* Ni2OCl2 [No. 141]: HSE06 hybrid DFT calculated band gap 2.9 eV
* ScMnC2 [No. 129]: HSE06 hybrid DFT calculated band gap 0.0 eV
* TiSn3S7Se [R3m], -2% uniaxial strain along [0001]: LAK calculated band gap 1.0 eV
* α-carbon monoxide, pressure: 2 GPa: DD-RSH-CAM calculated band gap 11.6 eV
* TeAsI [P21/m], +2.4% biaxial strain in the (100) plane, other dimensions held: GW (G0W0@r2SCAN) calculated band gap 1.5 eV
* Rb2I3Br [C2/m], on the lattice of K2I3Br: HSE06 hybrid DFT calculated band gap 2.9 eV
* Cu2ZnCdGa2S6 [No. 1], +1.2% (001) biaxial strain: DFT-LDA calculated band gap 0.4 eV
* ScPtAg2 [No. 123]: MN12-SX calculated band gap 0.0 eV
* Bi2MoO6 [No. 41]: DFT-LDA calculated band gap 1.9 eV; vs measured: Bi2MoO6 (orthorhombic, Pca21): band gap = 2.74 eV (powder, UV-vis diffuse reflectance)
* Sr2Ga2Bi [No. 65], +3% (001) biaxial strain: MS0 calculated band gap 0.0 eV
* Pt2Si3 [No. 194], +3% (10-10) biaxial strain: HSE12s calculated band gap 0.0 eV
* La2Cu3ZnSn4 [P-4m2], +1.5% biaxial strain in the (001) plane: mBEEF calculated band gap 0.0 eV
* MnFePtCo [Imm2], -2.4% uniaxial strain along [100]: HSE12s (remark: doubtful: it relaxed to a cell whose proportions differ from the given one's by over 8%) calculated band gap 0.0 eV
* TiSe2 (titanium diselenide) [No. 186], -1.6% (0001) biaxial strain: N12 calculated band gap 0.0 eV; vs measured: unstrained TiSe2 (1T, normal state (1x1x1), P-3m1): band gap = 0.08 eV (300 K, ARPES)
* CaZrSeO6 [P312], -0.8% biaxial strain in the (11-20) plane: HSE06 hybrid DFT calculated band gap 4.0 eV
* MnTaSe3 [P21/m]: HSE06 hybrid DFT calculated band gap 0.0 eV